{"formula": "Lu3GaO6", "sg": "Cmc2_1, orthorhombic", "case": "gap: HSE06, wavelength: 589, thickness: 500", "xc": "r²SCAN", "calculated Kane energy parameter of the lowest vertical band-to-band transition [eV]": 0.52}
{"formula": "Lu2ThPt2", "sg": "R-3", "xc": "r²SCAN", "calculated band-gap energy [eV]": 0.0}
{"formula": "Heusler Pd2MnGe", "sg": "Fm-3m", "xc": "r²SCAN", "largest atomic magnetic moment [Bohr magnetons]": 4.11, "magnetization [T]": 0.85, "magnitude of the spin polarization at the Fermi level [%]": 6, "ferromagnetic stabilization energy relative to the lowest competing magnetic order [meV per magnetic atom]": 29, "lab value": "saturation moment per atom = 0.8 μB (L21, spontaneous magnetisation at 4.2 or 5 K)"}
{"formula": "CuS", "sg": "P6_522, hexagonal", "xc": "GGA-PBE", "cell volume per atom [Å³/atom]": 16, "lab value": "CuS (P63/mmc): volume = 17.01 Å³/atom (diffraction)"}